Relaxed structures from a DFT study of Fe on C's site in SiC (F-43m)

They can include metastable forms and reference structures, such as a clean host or a free molecule. Learned potentials proposed many of the starting structures, and made any amorphous part.

A periodic cell (C35FeSi36, charge -4), relaxed in HSE06:
72
Lattice="0 -4.3567 8.7134 8.7134 0 4.3567 -4.3567 8.7134 0" pbc="T T T"
C -1.151 3.288 1.112
Si 2.172 0.02 2.167
Si 0.014 2.168 2.155
Si 2.159 4.336 2.21
Si -2.205 4.369 2.192
Si -0.006 6.494 2.194
C 1.071 -1.099 3.282
C -1.09 1.092 3.284
C 3.285 1.069 3.321
C 1.072 3.285 3.323
C -1.106 5.429 3.286
C 3.256 5.433 3.275
C 1.083 7.599 3.279
Si -0.014 0.006 4.368
Si 4.356 -0.005 4.379
Si -2.17 2.159 4.369
Si 2.176 2.166 4.372
Si 6.527 2.161 4.377
Si -0.017 4.367 4.394
Si 4.342 4.36 4.369
Si -2.194 6.521 4.363
Si 2.184 6.52 4.377
C 3.255 -1.102 5.421
C 3.26 7.62 5.444
C 1.078 1.086 5.455
C 5.444 1.075 5.471
C -1.103 3.261 5.456
C 3.263 3.264 5.457
C -3.284 5.433 5.464
C 5.421 5.448 5.458
C 1.09 5.452 5.461
Si -0.046 -2.216 6.549
Si 4.346 -2.172 6.545
Si 2.201 0.006 6.535
Si 6.562 0.012 6.543
Si -0.019 2.162 6.543
Si 4.349 2.17 6.543
Si -2.209 4.332 6.55
Si 2.171 4.363 6.543
Si 4.333 6.533 6.538
C 0.991 -1.088 7.617
C 5.486 -1.099 7.629
C -1.103 1.08 7.638
C 3.261 1.116 7.635
C -3.296 3.216 7.603
C 1.079 3.255 7.636
C 5.438 3.262 7.644
C -1.092 5.356 7.616
C 3.26 5.43 7.636
Si 2.657 -1.69 8.239
Si 0.003 -4.328 8.719
Si 6.531 -2.203 8.728
Si -0.039 -0.01 8.749
Si 4.36 0.004 8.693
Si -2.192 2.168 8.725
Si 2.17 2.164 8.726
Si -0.032 4.328 8.741
Si 4.34 4.353 8.73
Fe 1.434 -2.927 9.447
C 5.414 -3.286 9.801
C 7.609 -1.103 9.81
C 1.089 1.055 9.816
C 5.444 1.082 9.804
C -1.074 3.207 9.828
C 3.25 3.253 9.812
C 3.291 -1.079 9.889
Si 4.34 -2.214 10.921
Si 6.527 0.001 10.895
Si 4.34 2.144 10.883
Si 2.148 4.346 10.888
C 7.555 -3.291 11.961
C 5.439 -1.098 11.995

A periodic cell (C35FeSi36, charge -3, net moment 1 μB), relaxed in HSE06:
72
Lattice="0 -4.3567 8.7134 8.7134 0 4.3567 -4.3567 8.7134 0" pbc="T T T"
C -1.145 3.291 1.107
Si 2.176 0.021 2.165
Si 0.015 2.177 2.16
Si 2.16 4.336 2.208
Si -2.2 4.367 2.19
Si -0.002 6.502 2.193
C 1.076 -1.096 3.278
C -1.09 1.095 3.283
C 3.29 1.074 3.319
C 1.075 3.289 3.32
C -1.102 5.433 3.284
C 3.258 5.436 3.273
C 1.086 7.603 3.275
Si -0.008 0.003 4.362
Si 4.362 -0.007 4.372
Si -2.171 2.167 4.364
Si 2.177 2.174 4.365
Si 6.53 2.17 4.371
Si -0.013 4.364 4.389
Si 4.347 4.36 4.363
Si -2.19 6.529 4.358
Si 2.185 6.527 4.37
C 3.26 -1.099 5.418
C 1.083 1.09 5.45
C 3.263 7.622 5.441
C 5.449 1.079 5.468
C -1.101 3.261 5.453
C 3.267 3.268 5.453
C -3.28 5.435 5.46
C 1.092 5.454 5.457
C 5.425 5.451 5.457
Si -0.037 -2.208 6.548
Si 4.353 -2.163 6.543
Si 2.202 0.004 6.533
Si 6.563 0.007 6.543
Si -0.013 2.17 6.542
Si 4.354 2.181 6.541
Si -2.207 4.329 6.549
Si 2.173 4.359 6.542
Si 4.34 6.542 6.538
C 0.998 -1.082 7.612
C 5.489 -1.097 7.626
C -1.1 1.083 7.632
C 3.264 1.12 7.629
C -3.293 3.218 7.603
C 1.082 3.257 7.633
C 5.442 3.265 7.64
C -1.083 5.358 7.608
C 3.263 5.434 7.634
Si 2.659 -1.693 8.233
Si 0.01 -4.331 8.716
Si 6.534 -2.192 8.722
Si -0.032 -0.01 8.742
Si 4.359 -0.004 8.688
Si -2.189 2.174 8.72
Si 2.173 2.171 8.72
Si -0.027 4.327 8.736
Si 4.344 4.35 8.726
Fe 1.433 -2.919 9.453
C 5.419 -3.283 9.799
C 7.613 -1.1 9.808
C 1.092 1.061 9.812
C 5.442 1.083 9.8
C -1.072 3.21 9.824
C 3.253 3.256 9.81
C 3.288 -1.081 9.888
Si 4.344 -2.207 10.919
Si 6.528 -0.002 10.894
Si 4.345 2.151 10.884
Si 2.153 4.345 10.888
C 7.563 -3.285 11.959
C 5.441 -1.095 11.991

A periodic cell (C35FeSi36, charge -1, net moment 1 μB), relaxed in HSE06 with forces of up to 0.16 eV/Å left:
72
Lattice="0 -4.3567 8.7134 8.7134 0 4.3567 -4.3567 8.7134 0" pbc="T T T"
C -1.034 3.223 1.07
Si 0.144 2.009 2.024
Si -2.141 4.329 2.177
Si -0.015 6.537 2.188
Si 2.223 -0.034 2.386
C -1.026 1.064 3.233
C 1.117 3.22 3.21
C -1.082 5.428 3.274
C 3.27 5.458 3.277
C 1.081 7.618 3.273
C 1.086 -1.139 3.356
C 3.322 1.098 3.354
Si 8.508 -0.024 4.339
Si -2.131 2.171 4.335
Si 0.009 4.316 4.329
Si 0.004 -0.004 4.386
Si 4.391 0 4.401
Si 2.192 2.191 4.369
Si 6.525 2.183 4.357
Si 4.351 4.37 4.37
Si -2.165 6.496 4.401
Si 2.145 6.499 4.366
C 1.094 1.113 5.442
C -1.08 3.262 5.442
C 1.067 5.414 5.443
C 3.278 -1.093 5.462
C 5.468 1.093 5.473
C 3.27 3.281 5.462
C -3.278 5.433 5.472
C 5.455 5.429 5.467
C 3.197 7.567 5.466
Si 2.191 0.043 6.513
Si -0.001 2.182 6.541
Si 4.367 2.185 6.54
Si -2.188 4.356 6.524
Si 2.177 4.367 6.545
Si 4.364 6.534 6.546
Si -0.003 -2.181 6.558
Si 6.542 -0.005 6.55
Si -0.004 6.523 6.551
C 5.444 -1.089 7.638
C 1.081 -1.006 7.585
C -1.099 1.106 7.634
C 3.276 1.106 7.626
C -3.267 3.278 7.648
C 1.083 3.275 7.635
C 5.465 3.264 7.627
C -1.107 5.441 7.634
C 3.267 5.448 7.637
Si 6.535 -2.175 8.729
Si 2.229 -1.977 8.671
Si -0.005 0.028 8.713
Si 4.387 0.047 8.717
Si -2.194 2.162 8.74
Si 2.179 2.183 8.719
Si 0.001 4.373 8.73
Si 4.361 4.358 8.718
Fe 1.741 -3.909 9.157
C 5.42 -3.256 9.802
C 7.617 -1.086 9.825
C 3.313 -1.003 9.813
C 1.085 1.105 9.81
C 5.473 1.123 9.805
C -1.102 3.272 9.813
C 3.264 3.272 9.804
Si 4.339 -2.171 10.896
Si 2.187 0.028 10.896
Si 6.531 0.015 10.903
Si 4.363 2.196 10.901
Si 2.142 4.357 10.869
C 7.543 -3.259 11.936
C 5.433 -1.074 11.99

A periodic cell (C35FeSi36, charge +4, net moment 2 μB), relaxed in HSE06:
72
Lattice="0 -4.3567 8.7134 8.7134 0 4.3567 -4.3567 8.7134 0" pbc="T T T"
C -1.083 3.264 1.081
Si -2.195 4.359 2.203
Si 2.167 4.391 2.193
Si -0.001 6.53 2.213
Si -0.097 2.276 2.279
Si 2.261 -0.073 2.421
C 1.062 -1.102 3.323
C -1.083 1.084 3.268
C 3.287 1.126 3.323
C 1.099 3.27 3.261
C -1.1 5.454 3.282
C 3.251 5.464 3.283
C 1.073 7.642 3.279
Si 4.113 8.63 4.269
Si -0.011 0.008 4.395
Si 4.373 0.009 4.398
Si 2.174 2.2 4.391
Si 6.497 2.192 4.365
Si -0.01 4.363 4.365
Si 4.337 4.359 4.369
Si -2.183 6.524 4.392
Si 2.14 6.52 4.364
C 1.081 1.115 5.45
C -1.088 3.267 5.442
C 3.259 -1.075 5.462
C 5.442 1.111 5.471
C 3.257 3.29 5.46
C 1.072 5.45 5.458
C 5.434 5.444 5.465
C -3.291 5.457 5.455
C 3.216 7.611 5.477
Si -2.192 4.353 6.447
Si -0.017 -2.165 6.537
Si 4.364 -2.148 6.534
Si 2.178 0.041 6.522
Si -0.005 2.181 6.542
Si 4.345 2.193 6.548
Si 2.18 4.368 6.544
Si 6.507 0.011 6.551
Si 4.346 6.535 6.553
C 5.433 -1.073 7.644
C 1.062 -1.034 7.605
C -1.093 1.094 7.626
C 3.259 1.111 7.634
C -3.277 3.274 7.634
C 1.09 3.274 7.622
C 5.437 3.281 7.637
C -1.105 5.457 7.632
C 3.255 5.465 7.634
Si 2.261 -1.938 8.63
Si 6.533 -2.162 8.722
Si -0.008 0.024 8.722
Si 4.368 0.038 8.717
Si -2.19 2.089 8.72
Si 2.174 2.183 8.723
Si 6.517 2.188 8.722
Si 0.086 4.362 8.716
Si 4.337 4.363 8.716
Fe -2.417 4.592 8.946
C 5.434 -3.239 9.809
C 7.609 -1.071 9.817
C 3.279 -1.029 9.833
C 1.07 1.115 9.811
C 5.442 1.119 9.821
C -1.102 3.285 9.812
C 3.251 3.286 9.809
Si 4.353 -2.162 10.907
Si 6.518 0.001 10.9
Si 4.321 2.175 10.885
Si 2.144 4.359 10.879
C 7.568 -3.232 11.965
C 5.428 -1.067 11.993

A periodic cell (C35FeSi36, charge +3, net moment 3 μB), relaxed in DD-RSH-CAM with forces of up to 0.12 eV/Å left:
72
Lattice="0 -4.3567 8.7134 8.7134 0 4.3567 -4.3567 8.7134 0" pbc="T T T"
C -1.151 3.291 1.059
Fe 1.909 1.903 1.91
Si -2.226 4.375 2.179
Si 0.021 6.494 2.173
Si 2.28 -0.278 2.283
Si -0.274 2.277 2.28
C 1.054 -1.155 3.294
C -1.155 1.056 3.291
C 3.262 1.07 3.259
C 1.08 3.261 3.253
C -1.098 5.431 3.257
C 3.272 5.447 3.269
C 1.086 7.611 3.256
Si 6.506 2.165 4.348
Si 2.17 6.522 4.343
Si -0.018 -0.015 4.356
Si 4.364 -0.033 4.36
Si 2.172 2.176 4.44
Si 4.35 4.346 4.353
Si -0.029 4.354 4.361
Si -2.186 6.487 4.382
C 3.258 -1.105 5.433
C 1.065 1.082 5.432
C 5.428 1.078 5.433
C -1.102 3.245 5.434
C 3.269 3.262 5.446
C -3.283 5.416 5.447
C 1.104 5.429 5.414
C 5.421 5.444 5.433
C 3.269 7.634 5.454
Si -0.019 -2.191 6.497
Si 2.175 0.015 6.498
Si 6.498 -0.014 6.527
Si -0.018 2.168 6.534
Si 4.351 2.169 6.534
Si -2.186 4.334 6.509
Si 2.17 4.346 6.53
Si 0.024 6.523 6.49
Si 4.333 6.503 6.529
C 1.054 -1.073 7.56
C 5.429 -1.11 7.61
C -1.103 1.07 7.609
C 3.255 1.076 7.61
C -3.257 3.267 7.634
C 1.08 3.254 7.608
C 5.433 3.256 7.619
C -1.059 5.408 7.564
C 3.252 5.429 7.61
Si 2.277 -2.086 8.439
Si 6.534 -2.191 8.689
Si -0.014 -0.004 8.695
Si 4.358 0.002 8.681
Si -2.186 2.139 8.701
Si 2.174 2.176 8.693
Si 6.486 2.172 8.736
Si 0.011 4.337 8.699
Si 4.34 4.344 8.701
C 5.458 -3.29 9.786
C 3.262 -1.108 9.788
C 7.605 -1.104 9.784
C 1.086 1.074 9.775
C 5.417 1.071 9.816
C -1.063 3.204 9.769
C 3.263 3.252 9.794
Si 4.448 -2.193 10.879
Si 6.531 -0.014 10.879
Si 2.181 0.082 10.879
Si 4.343 2.167 10.877
Si 2.178 4.329 10.874
C 7.627 -3.263 11.986
C 5.442 -1.095 11.976
Si 4.273 4.269 12.984

A periodic cell (C35FeSi36, charge +2, net moment 2 μB), relaxed in DD-RSH-CAM with forces of up to 0.22 eV/Å left:
72
Lattice="0 -4.3567 8.7134 8.7134 0 4.3567 -4.3567 8.7134 0" pbc="T T T"
C -1.058 3.243 1.076
Si 0.054 2.118 2.125
Si -2.161 4.336 2.185
Si 2.181 4.375 2.189
Si 0.011 6.518 2.197
Si 2.341 -0.155 2.493
C 1.112 3.24 3.236
C 1.072 -1.143 3.343
C -1.054 1.077 3.256
C 3.327 1.115 3.339
C -1.082 5.431 3.273
C 3.267 5.45 3.28
C 1.092 7.62 3.274
Si 4.05 8.558 4.208
Si 0.005 4.328 4.345
Si -0.005 0.004 4.384
Si 4.41 -0.002 4.405
Si -2.155 2.186 4.352
Si 2.188 2.203 4.374
Si 6.52 2.195 4.364
Si 4.352 4.357 4.368
Si -2.164 6.486 4.402
Si 2.141 6.487 4.363
C 1.088 1.115 5.435
C -1.082 3.266 5.45
C 3.276 -1.09 5.451
C 5.471 1.096 5.474
C 3.271 3.275 5.461
C -3.278 5.429 5.466
C 1.078 5.418 5.45
C 5.449 5.431 5.462
C 3.211 7.571 5.479
Si -0.004 -2.174 6.527
Si 4.375 -2.169 6.531
Si 2.191 0.051 6.496
Si 0.001 2.186 6.543
Si 4.367 2.191 6.545
Si -2.186 4.35 6.511
Si 2.183 4.356 6.548
Si 6.536 0.002 6.562
Si 4.362 6.511 6.551
C 5.446 -1.087 7.636
C 1.069 -1.019 7.572
C -1.094 1.103 7.632
C 3.274 1.098 7.624
C -3.277 3.273 7.649
C 1.084 3.27 7.632
C 5.46 3.266 7.63
C 3.266 5.446 7.638
C -1.103 5.45 7.632
Si 2.34 -1.87 8.557
Si 6.542 -2.168 8.72
Si -0.008 0.021 8.718
Si 4.399 0.05 8.713
Si -2.19 2.141 8.734
Si 2.179 2.181 8.714
Si 4.356 4.349 8.712
Si 0.027 4.366 8.719
Fe 1.67 -3.851 9.224
C 5.431 -3.253 9.794
C 7.618 -1.081 9.819
C 3.321 -1.019 9.828
C 1.089 1.094 9.804
C 5.471 1.117 9.815
C -1.099 3.276 9.816
C 3.264 3.267 9.804
Si 4.373 -2.166 10.9
Si 6.533 0.008 10.907
Si 4.345 2.17 10.882
Si 2.14 4.35 10.853
C 7.558 -3.244 11.937
C 5.441 -1.077 11.991

A periodic cell (C35FeSi36, charge +1, net moment 1 μB), relaxed in DD-RSH-CAM with forces of up to 0.17 eV/Å left:
72
Lattice="0 -4.3567 8.7134 8.7134 0 4.3567 -4.3567 8.7134 0" pbc="T T T"
C -1.069 3.236 1.069
Si 0.072 2.083 2.097
Si -2.17 4.329 2.179
Si 2.168 4.372 2.186
Si -0.015 6.524 2.192
Si 2.317 -0.078 2.469
C 1.102 3.235 3.236
C 1.074 -1.13 3.333
C -1.064 1.068 3.25
C -1.1 5.427 3.272
C 3.252 5.452 3.277
C 1.068 7.62 3.274
C 3.332 1.121 3.374
Si 4.042 8.621 4.204
Si -2.167 2.175 4.342
Si -0.007 4.324 4.34
Si -0.013 0.001 4.38
Si 4.393 -0.002 4.416
Si 2.176 2.202 4.383
Si 6.5 2.196 4.356
Si 4.336 4.361 4.366
Si -2.18 6.496 4.395
Si 2.129 6.496 4.359
C 1.076 1.11 5.441
C -1.102 3.261 5.442
C 1.062 5.421 5.445
C 3.26 -1.094 5.459
C 5.46 1.095 5.478
C 3.259 3.281 5.465
C -3.292 5.431 5.464
C 5.438 5.432 5.46
C 3.199 7.578 5.462
Si -0.021 -2.174 6.536
Si 4.347 -2.182 6.54
Si 2.172 0.036 6.514
Si -0.014 2.189 6.539
Si 4.352 2.188 6.546
Si -2.2 4.352 6.511
Si 2.166 4.361 6.546
Si 4.351 6.527 6.544
Si 6.524 -0.003 6.557
C 5.429 -1.089 7.633
C 1.061 -1.031 7.584
C -1.108 1.1 7.625
C 3.257 1.099 7.624
C -3.299 3.266 7.636
C 1.069 3.271 7.631
C 5.446 3.266 7.63
C -1.116 5.439 7.623
C 3.252 5.452 7.633
Si 2.244 -1.975 8.636
Si 6.52 -2.17 8.718
Si -0.018 0.016 8.711
Si 4.366 0.035 8.712
Si -2.202 2.136 8.726
Si 2.16 2.179 8.713
Si -0.003 4.366 8.713
Si 4.342 4.353 8.711
Fe 1.656 -3.968 9.209
C 5.399 -3.255 9.786
C 7.604 -1.083 9.812
C 3.29 -1.025 9.817
C 1.07 1.093 9.807
C 5.448 1.112 9.804
C -1.111 3.27 9.82
C 3.244 3.271 9.798
Si 2.108 4.352 10.846
Si 4.34 -2.164 10.897
Si 6.516 0.008 10.896
Si 4.332 2.176 10.882
C 7.503 -3.239 11.906
C 5.421 -1.071 11.985

A periodic cell (C35FeSi36, charge -2), relaxed in DD-RSH-CAM:
72
Lattice="0 -4.3567 8.7134 8.7134 0 4.3567 -4.3567 8.7134 0" pbc="T T T"
C -1.153 3.295 1.108
Si 2.183 0.01 2.176
Si 0.005 2.193 2.177
Si 2.155 4.331 2.216
Si -2.205 4.363 2.195
Si -0.002 6.502 2.198
C 1.075 -1.101 3.283
C -1.098 1.092 3.289
C 3.293 1.074 3.33
C 1.071 3.293 3.329
C -1.105 5.431 3.29
C 3.253 5.434 3.278
C 1.083 7.6 3.279
Si -0.009 -0.005 4.36
Si 4.362 -0.014 4.373
Si 2.173 2.178 4.364
Si 6.525 2.174 4.369
Si -0.015 4.356 4.393
Si 4.346 4.354 4.363
Si -2.195 6.532 4.36
Si 2.179 6.528 4.372
C 3.257 -1.102 5.423
C 3.258 7.616 5.444
C 1.08 1.089 5.45
C 5.449 1.077 5.474
C -1.105 3.255 5.456
C 3.264 3.267 5.456
C -3.282 5.431 5.464
C 1.086 5.451 5.462
C 5.421 5.452 5.461
Si 4.354 -2.161 6.548
Si 2.193 -0.003 6.537
Si -0.014 2.171 6.546
Si 4.353 2.187 6.546
Si 2.167 4.349 6.55
Si 4.34 6.547 6.545
Si -0.039 -2.206 6.551
Si 6.56 -0.004 6.551
Si -2.214 4.316 6.553
C 0.999 -1.086 7.617
C 5.484 -1.101 7.63
C -1.103 1.079 7.631
C 3.261 1.116 7.63
C -3.297 3.209 7.602
C 1.077 3.253 7.635
C 5.439 3.263 7.643
C -1.088 5.355 7.612
C 3.259 5.432 7.638
Si 2.662 -1.694 8.228
Si 0.004 -4.344 8.707
Si 6.529 -2.188 8.722
Si -0.035 -0.014 8.741
Si 4.354 -0.017 8.689
Si -2.193 2.173 8.719
Si 2.168 2.172 8.719
Si 6.534 2.168 8.721
Si -0.029 4.317 8.736
Si 4.34 4.339 8.728
Fe 1.434 -2.905 9.453
C 5.415 -3.286 9.8
C 7.611 -1.101 9.81
C 1.09 1.058 9.815
C 5.434 1.079 9.801
C -1.07 3.201 9.826
C 3.248 3.251 9.813
C 3.276 -1.093 9.891
Si 4.343 -2.208 10.926
Si 6.521 -0.011 10.898
Si 4.342 2.149 10.889
Si 2.147 4.338 10.893
C 7.557 -3.285 11.956
C 5.436 -1.096 11.993

A periodic cell (C35FeSi36, charge -2), relaxed in DD-RSH-CAM with forces of up to 0.11 eV/Å left:
72
Lattice="0 -4.3567 8.7134 8.7134 0 4.3567 -4.3567 8.7134 0" pbc="T T T"
C -1.141 3.284 1.108
Si 2.188 -0.033 2.216
Si -0.044 2.199 2.223
Si 2.16 4.341 2.203
Si -2.203 4.361 2.193
Si -0.003 6.499 2.194
C 1.063 -1.112 3.289
C -1.11 1.082 3.3
C 3.283 1.07 3.315
C 1.074 3.286 3.312
C -1.103 5.427 3.285
C 3.257 5.433 3.276
C 1.082 7.6 3.276
Si 4.313 8.675 4.34
Si -0.013 -0.004 4.374
Si 4.36 -0.014 4.373
Si 2.173 2.174 4.366
Si 6.523 2.169 4.377
Si -0.014 4.359 4.392
Si 4.346 4.353 4.364
Si -2.19 6.519 4.365
Si 2.174 6.518 4.368
C 3.256 -1.103 5.416
C 1.078 1.09 5.448
C 3.262 3.264 5.449
C 5.441 1.077 5.468
C -1.102 3.257 5.455
C -3.281 5.433 5.466
C 1.09 5.447 5.457
C 5.424 5.444 5.46
C 3.247 7.606 5.453
Si -0.034 -2.2 6.544
Si 4.362 -2.162 6.534
Si 2.2 0.013 6.522
Si 6.546 0 6.545
Si -0.013 2.174 6.544
Si 4.349 2.186 6.541
Si -2.203 4.327 6.544
Si 2.17 4.349 6.543
Si 4.336 6.528 6.54
C 1.008 -1.079 7.614
C 5.487 -1.1 7.633
C -1.102 1.085 7.635
C 3.26 1.123 7.631
C -3.293 3.223 7.61
C 1.079 3.257 7.637
C 5.437 3.262 7.642
C -1.083 5.365 7.611
C 3.258 5.428 7.639
Si 2.683 -1.668 8.2
Si 6.533 -2.193 8.728
Si -0.031 -0.004 8.741
Si 4.361 0 8.693
Si -2.192 2.169 8.728
Si 2.171 2.177 8.725
Si 6.527 2.172 8.732
Si -0.022 4.326 8.739
Si 4.343 4.344 8.731
Fe 1.449 -2.9 9.448
C 5.422 -3.286 9.806
C 7.607 -1.1 9.815
C 1.09 1.063 9.812
C 5.436 1.083 9.807
C -1.077 3.213 9.829
C 3.253 3.256 9.816
C 3.278 -1.09 9.879
Si 4.344 -2.206 10.917
Si 6.523 -0.003 10.901
Si 4.339 2.151 10.886
Si 2.153 4.339 10.893
C 7.574 -3.282 11.968
C 5.44 -1.1 11.992

A periodic cell (C35FeSi36, charge +4), relaxed in DD-RSH-CAM with forces of up to 0.15 eV/Å left:
72
Lattice="0 -4.3567 8.7134 8.7134 0 4.3567 -4.3567 8.7134 0" pbc="T T T"
C -1.094 3.271 1.084
Si -2.211 4.369 2.21
Si 2.16 4.403 2.195
Si 0.005 6.533 2.23
Si -0.16 2.333 2.337
Si 2.243 -0.072 2.381
C 1.055 -1.094 3.299
C -1.095 1.08 3.273
C 3.263 1.121 3.301
C 1.098 3.276 3.267
C -1.11 5.456 3.281
C 3.252 5.461 3.289
C 1.073 7.644 3.285
Si 4.15 8.636 4.291
Si -0.011 0.012 4.396
Si 4.358 0.012 4.393
Si 2.166 2.196 4.392
Si 6.492 2.192 4.373
Si -0.015 4.381 4.372
Si 4.334 4.354 4.367
Si -2.187 6.538 4.381
Si 2.144 6.529 4.363
C -1.089 3.262 5.435
C -3.295 5.464 5.44
C 3.246 -1.077 5.461
C 1.073 1.107 5.454
C 5.43 1.105 5.466
C 3.254 3.279 5.454
C 5.425 5.438 5.463
C 1.074 5.45 5.46
C 3.229 7.617 5.478
Si -2.208 4.346 6.404
Si -0.013 -2.163 6.538
Si 4.374 -2.13 6.522
Si 2.18 0.049 6.529
Si 6.499 0.015 6.547
Si -0.007 2.184 6.546
Si 4.339 2.196 6.547
Si 2.184 4.368 6.537
Si 4.339 6.528 6.55
C 1.061 -1.047 7.621
C -1.093 1.081 7.623
C 3.257 1.106 7.639
C -3.265 3.275 7.637
C 1.098 3.265 7.619
C 5.431 3.273 7.638
C -1.091 5.445 7.62
C 3.25 5.458 7.632
C 5.432 -1.075 7.65
Si 2.248 -1.93 8.65
Si 6.54 -2.159 8.722
Si -0.007 0.033 8.734
Si 4.363 0.044 8.717
Si -2.186 2.067 8.724
Si 2.181 2.188 8.725
Si 6.503 2.192 8.727
Si 0.133 4.346 8.739
Si 4.331 4.366 8.708
Fe -2.293 4.563 8.83
C 5.45 -3.24 9.825
C 7.614 -1.078 9.816
C 3.268 -1.038 9.841
C 1.068 1.121 9.814
C 5.44 1.111 9.828
C -1.102 3.276 9.807
C 3.256 3.288 9.818
Si 4.355 -2.16 10.912
Si 6.52 -0.003 10.899
Si 4.306 2.167 10.881
Si 2.159 4.361 10.899
C 7.595 -3.232 11.991
C 5.432 -1.075 11.994

A periodic cell (C35FeSi36, charge -4), relaxed in DD-RSH-CAM:
72
Lattice="0 -4.3567 8.7134 8.7134 0 4.3567 -4.3567 8.7134 0" pbc="T T T"
C -1.158 3.296 1.111
Si 2.183 0.011 2.171
Si 0.003 2.184 2.162
Si 2.16 4.336 2.212
Si -2.208 4.372 2.191
Si -0.004 6.492 2.194
C 1.071 -1.102 3.283
C -1.092 1.093 3.286
C 3.289 1.07 3.325
C 1.071 3.292 3.33
C -1.106 5.429 3.287
C 3.255 5.432 3.276
C 1.083 7.598 3.28
Si -0.014 0.006 4.367
Si 4.358 -0.005 4.381
Si -2.171 2.159 4.372
Si 2.177 2.168 4.372
Si 6.526 2.162 4.378
Si -0.018 4.369 4.4
Si 4.342 4.36 4.37
Si -2.194 6.521 4.365
Si 2.185 6.52 4.38
C 3.255 -1.102 5.422
C 3.259 7.621 5.443
C 1.077 1.086 5.455
C 5.444 1.075 5.474
C -1.104 3.261 5.457
C 3.263 3.264 5.457
C -3.283 5.431 5.465
C 5.419 5.45 5.459
C 1.09 5.452 5.464
Si -0.049 -2.217 6.545
Si 4.348 -2.17 6.543
Si 2.201 0.009 6.531
Si 6.563 0.011 6.542
Si -0.02 2.162 6.541
Si 4.348 2.172 6.543
Si -2.209 4.328 6.547
Si 2.172 4.361 6.542
Si 4.331 6.535 6.537
C 0.99 -1.09 7.619
C 5.486 -1.1 7.63
C -1.103 1.079 7.636
C 3.261 1.115 7.636
C -3.295 3.207 7.597
C 1.079 3.254 7.635
C 5.438 3.262 7.645
C -1.096 5.357 7.62
C 3.26 5.43 7.636
Si 2.663 -1.681 8.227
Si 0.002 -4.334 8.709
Si 6.533 -2.202 8.729
Si 4.36 0.002 8.695
Si -2.191 2.167 8.726
Si 2.171 2.164 8.728
Si -0.029 4.324 8.741
Si 4.338 4.352 8.732
Si -0.042 -0.008 8.751
Fe 1.448 -2.912 9.437
C 5.413 -3.288 9.799
C 7.61 -1.102 9.809
C 1.091 1.053 9.816
C 5.442 1.079 9.802
C -1.068 3.201 9.826
C 3.249 3.252 9.813
C 3.285 -1.086 9.887
Si 4.342 -2.214 10.922
Si 6.528 0 10.893
Si 4.339 2.141 10.881
Si 2.147 4.345 10.887
C 7.551 -3.29 11.957
C 5.439 -1.097 11.994

A periodic cell (C35FeSi36, charge -4), relaxed in DD-RSH-CAM with forces of up to 0.10 eV/Å left:
72
Lattice="0 -4.3567 8.7134 8.7134 0 4.3567 -4.3567 8.7134 0" pbc="T T T"
C -1.141 3.288 1.111
Si 2.194 -0.025 2.225
Si -0.024 2.179 2.196
Si 2.156 4.342 2.201
Si -2.208 4.367 2.194
Si 0 6.493 2.196
C 1.063 -1.111 3.296
C -1.099 1.084 3.295
C 3.286 1.069 3.327
C 1.073 3.283 3.315
C -1.104 5.425 3.287
C 3.255 5.429 3.274
C 1.082 7.6 3.278
Si 4.296 8.689 4.342
Si -0.011 0.004 4.378
Si 4.365 -0.008 4.383
Si 2.169 2.171 4.372
Si 6.525 2.164 4.377
Si -0.012 4.364 4.394
Si 4.348 4.358 4.367
Si -2.194 6.514 4.369
Si 2.171 6.511 4.371
C 3.256 -1.103 5.419
C 1.077 1.091 5.452
C 5.446 1.078 5.466
C -1.103 3.259 5.457
C 3.263 3.265 5.452
C -3.284 5.432 5.467
C 1.088 5.447 5.457
C 5.421 5.441 5.459
C 3.243 7.602 5.455
Si -0.036 -2.206 6.541
Si 4.364 -2.17 6.535
Si 2.199 0.021 6.521
Si 6.549 0.011 6.544
Si -0.012 2.168 6.545
Si 4.356 2.178 6.541
Si -2.211 4.331 6.542
Si 2.166 4.359 6.542
Si 4.338 6.524 6.54
C 1.007 -1.084 7.616
C 5.488 -1.098 7.632
C -1.104 1.086 7.639
C 3.26 1.123 7.632
C -3.298 3.224 7.609
C 1.077 3.26 7.636
C 5.44 3.261 7.644
C -1.093 5.364 7.613
C 3.259 5.428 7.638
Si 2.69 -1.661 8.204
Si 6.527 -2.201 8.727
Si -0.029 -0.002 8.745
Si 4.374 0.018 8.692
Si -2.201 2.168 8.731
Si 2.166 2.172 8.725
Si 6.531 2.164 8.731
Si -0.026 4.332 8.741
Si 4.348 4.351 8.73
Fe 1.459 -2.913 9.426
C 5.414 -3.286 9.804
C 7.606 -1.101 9.814
C 1.091 1.063 9.812
C 5.443 1.084 9.809
C -1.077 3.207 9.831
C 3.252 3.255 9.811
C 3.287 -1.08 9.876
Si 4.344 -2.21 10.917
Si 6.523 0.004 10.899
Si 4.34 2.146 10.883
Si 2.144 4.342 10.883
C 7.561 -3.288 11.953
C 5.44 -1.1 11.992
